Calculated properties

PbGeC2 (P3m1, no. 156) by GGA-PBE => cell volume per atom 15.4 Å^3/atom
GeSi4 (R-3m) by GGA-PBE => length of lattice vector a 3.905 Å, lattice parameter c 47.79 Å
CSi4 (C2/m) by PET-OMat-S (machine-learned potential) => cell volume per atom 14.4 Å^3/atom
ordered W0.75Mo0.25Se1.75Te0.25 (P3m1, no. 156) by PBE0@PBE => calculated maximum bandgap in the neighbourhood of the Fermi energy 1.892 eV, calculated energy separation between the highest filled and lowest empty states 1.892 eV
LiAu3 (Fmmm) by MACE-MPA-0 (machine-learned potential) => cell volume per atom 17.1 Å^3/atom; vs measured: LiAu3 (Pm-3m): volume 15.68 Å³/atom (diffraction)
orthorhombic NiSi (100) surface (Pnma, no. 62), 10.4 Å thin film by r²SCAN => mean density of states in a window of roughly ±0.2 eV centred on EF 0.348 states/eV per atom
Si4CGe3 (Amm2, no. 38), neutral H in an interstitial position, 32-atom supercell, elemental reference states by GGA-PBE => formation energy E_f -0.98 eV
ScAlN2 (P3m1), (11-20) surface, 5.0 Å film by GGA-PBE => ionization energy 4.06 eV
InGaAlP3 (P3m1, no. 156), Mg substitutional on In, 1 in every 4, with +1% equibiaxial strain parallel to (0001) in the ordered crystal's frame by GGA-PBEsol => length of lattice vector a 3.995 Å, lattice parameter c 9.672 Å, avg. dopant–NN distance (4 neighbors) 2.490 Å, lattice volume change on a per-atom basis 0.242 %
Sr2Pb2ZrSnTi2O12 (I4mm) by MACE-MPA-0 (machine-learned potential) => maximum zone-centre vibrational frequency of the computational cell 783.8 cm^-1
CoI2, two-dimensional (2D) nanosheet by GGA-PBE => electron work function 5.39 eV
Ba2ZnO3 (C2/c, no. 15), neutral Zn self-interstitial, 24-atom supercell, elemental reference states by GGA-PBE (remark: doubtful: it includes the strain energy of another functional's geometry) => formation energy E_f 4.06 eV
NbWS3Se (P3m1), neutral Se-on-S antisite (site 1 of 3), 24-atom cell by r²SCAN (remark: doubtful) => mean density of states in a window of roughly ±0.4 eV centred on EF 0.376 states/eV per atom
PdZnAl, (110) slab, roughly 8 Å in thickness, outermost Zn sites occupied by Hg by revPBE => calculated band gap 0.00 eV
InTe-II (001) surface, 15.7 Å thin film by GGA-PBEsol => mean density of states in a window of roughly ±0.2 eV centred on EF 0.488 states/eV per atom
BaFeCoAs2 (I-4m2, no. 119) by GGA-PBEsol (remark: doubtful: the average over energy may be far from the value at the Fermi level itself, and can even change the other way) => mean density of states in a window of roughly ±0.4 eV centred on EF 0.690 states/eV per atom
BN, Ge substitutional on N in a sheet, 1 out of 16 by r²SCAN => CBM depth below vacuum 4.36 eV
RuPt (100) surface (Pmn21, no. 31), 6.8 Å thin film by GGA-PBEsol => mean density of states in a window of roughly ±0.2 eV centred on EF 1.477 states/eV per atom
1T-HfS2 (P-3m1), sheet, 1 layer by MS2 (remark: doubtful: it includes the strain energy of another functional's geometry) => ΔEf -1.67 eV/atom
stannite Cu2MnSnS4 by GGA-PBE => length of lattice vector a 5.511 Å, lattice parameter c 10.89 Å; vs measured: a = 5.52 Å (tetragonal)
ordered W0.75Mo0.25 (010) surface (Immm, no. 71), 4.5 Å thin film by SevenNet-l3i5 (machine-learned potential) => specific surface energy 3.03 J/m2
MgPt2In3 (R3m, no. 160), Au substitutional on Pt (next to 5 In and 3 Mg), 1 out of 8 by GGA-PBE (remark: doubtful) => substitutional energy 0.63 eV
Sc5InN6 (Cmmm, no. 65), neutral missing Sc atom (site 1 of 3), simulation box of 24 atoms by GGA-PBEsol => average outward displacement of the defect's nearest neighbors 0.136 Å, greatest distance moved by any host atom 0.175 Å
Al2NP (R3m), (11-20) surface, 8.7 Å film by vdW-DF => ionization energy 5.07 eV
ScAl3O6 (R3, no. 146), Zn substitutional on Sc, 1 out of 4 by r²SCAN => total magnetization of the cell 1 Bohr magnetons, maximum spin magnetic moment on a single atom 0.098 Bohr magnetons
Ba3Sr (Fm-3m) by PET-OMAD-S (machine-learned potential) => ΘD (elastic) 103.5 K
ordered In0.5Al0.5P0.5As0.5 (R3m, no. 160), neutral O in an interstitial position, simulation box of 28 atoms by GGA-PBE => greatest distance moved by any host atom 0.463 Å
WTi3C4 (R-3m, no. 166) by r²SCAN+D3(BJ)-ATM => mean density of states in a window of roughly ±0.4 eV centred on EF 0.255 states/eV per atom
TiTaCoAl3 (Amm2, no. 38) by GGA-PBEsol => ΔEf -0.31 eV/atom
ferroelectric LiNbO3 (11-20) surface (R3c, no. 161), 5.1 Å thin film by SevenNet-0 (machine-learned potential) => specific surface energy 0.77 J/m2
ordered Cd0.5Zn0.5Se (11-20) surface (P3m1, no. 156), 8.3 Å thin film by GGA-PBEsol => ionization energy 5.83 eV
ordered In0.4Al0.6P0.8As0.2 (Imm2, no. 44), Si substitutional on P (next to 2 Al and 2 In), with 12.5% silicon by r²SCAN => calculated maximum bandgap in the neighbourhood of the Fermi energy 1.104 eV, calculated energy separation between the highest filled and lowest empty states 0.000 eV